lithium tetrafluoroberyllate (P6₃, #173); r2SCAN; formation enthalpy -3.26 eV/atom [observed: Li2BeF4 (R-3): formation enthalpy = -2274 kJ/mol (298 K)]
OTi₉ (P-1, #2); PBE; net spin moment 0.00 μB/atom
manganese dichloride (Pnnm, #58), transition: Néel; r²SCAN+U+rVV10 fit to orders, Monte Carlo; Néel temperature TN from a fit to the energies of magnetic orderings 105 K [observed: MnCl2 (R-3m): Néel temperature = 2 K]
KN₄O₂Re₃ (Amm2, #38); r²SCAN+rVV10; formation enthalpy -0.76 eV/atom
BrHgLiS (Pmma, #51); PBE; formation enthalpy -0.85 eV/atom
Cr₃S₆Ti (Cmc2₁, #36); r2SCAN; largest local moment 2.72 μB; saturation magnetization 0.00 T; magnetic energy difference ΔE = E_other − EFM (lowest-energy other order) -12 meV per magnetic atom
La₂MgO₆Zr (Fm-3m, #225); r2SCAN; formation enthalpy -3.44 eV/atom
CeCu₂Si₂ (I4/mmm, #139), NSP calculation; r2SCAN; shear modulus 79 GPa; Young's modulus 195 GPa
Cl₂NO (P2₁, #4); r²SCAN+D3; formation enthalpy -0.07 eV/atom
Cu₂Gd₄S₇ (C2/m, #12); PBE; theoretical density 5.75 g/cc; formation energy ΔEcp relative to the most competing phases 48 meV per atom; cohesive energy 4.95 eV/atom
Cs2PtXe (Fm-3m); r²SCAN+rVV10; net spin moment 0.00 μB/atom
1T-tantalum(IV) selenide (P-3m1, #164); rev-vdW-DF2; volume per atom 21.8 Å^3/atom [observed: TaSe2 (P63/mmc): volume = 21.75 Å³/atom (diffraction)]
H₃MgNi₂ (I4/mmm, #139); PBE; shear modulus 37 GPa; Young's modulus 101 GPa
BrClCo (Pmm2, #25); PBE; net spin moment 0.00 μB/atom
Ag2CdFe2S5 (Cmc21); r2SCAN; net spin moment 0.00 μB/atom
As₄CuSnTa₂ (I-42m, #121), NSP calculation; r2SCAN; volume per atom 24.7 Å^3/atom
BaPdS₃Ti (Cmcm, #63); r2SCAN (remark: the magnetic order is undecided); largest local moment 0.15 μB; saturation magnetization 0.01 T; magnitude of the spin polarisation of the Fermi-level density of states 48 %; magnetic energy difference ΔE = E_other − EFM (lowest-energy other order) 5 meV per magnetic atom
F₆GaTa (R3, #146), NSP calculation; r2SCAN; formation enthalpy -3.04 eV/atom
AsLiSr (P2₁3, #198); HSE06; calculated smallest direct gap 2.25 eV
HfLuO₄Rb (Pbcm, #57); HSEsol; net spin moment 0.00 μB/atom
Be4CrF11 (Pmna); r²SCAN+U+rVV10; theoretical density 1.85 g/cc; formation energy ΔEcp relative to the most competing phases 45 meV per atom
FeO₆Pt₃ (Cmmm, #65); r²SCAN+U; net spin moment 0.00 μB/atom
RbPtAuS2 (C2/m); r²SCAN+rVV10; volume per atom 24.4 Å^3/atom
Ni₃O₄Zn (C2/m, #12); PBE; largest local moment 1.48 μB; saturation magnetization 0.31 T; magnetic energy difference ΔE = E_other − EFM (lowest-energy other order) -184 meV per magnetic atom
BiRb₂S₄Y (R-3m, #166); r²SCAN+rVV10; bulk modulus 47 GPa; shear modulus 28 GPa; Young's modulus 69 GPa
Cs₄Mg₄Pb₃ (I4/mmm, #139); r2SCAN; theoretical density 4.12 g/cc; cohesive energy 1.81 eV/atom; DOS at the Fermi level 0.47 per eV per atom
Ra2YBiO6 (Fm-3m); HSE06; calculated smallest direct gap 3.65 eV
CrIn₂O₆W (R-3, #148); r2SCAN; theoretical density 7.81 g/cc; formation energy ΔEcp relative to the most competing phases 265 meV per atom; cohesive energy 5.08 eV/atom; DOS at the Fermi level 0.27 per eV per atom
AlBrCl₄Sb₂Te₂ (C2/c, #15); r²SCAN+rVV10; net spin moment 0.00 μB/atom
AlMg₂Pd₄Sb (P4/mmm, #123); r2SCAN; volume per atom 16.0 Å^3/atom
Rh3HgPb2 (P6/mmm); r2SCAN; volume per atom 20.6 Å^3/atom
Cl₆CrPd (C2, #5); r²SCAN+U+rVV10 (remark: the magnetic order is undecided); largest local moment 2.69 μB; saturation magnetization 0.13 T; magnetic energy difference ΔE = E_other − EFM (lowest-energy other order) -18 meV per magnetic atom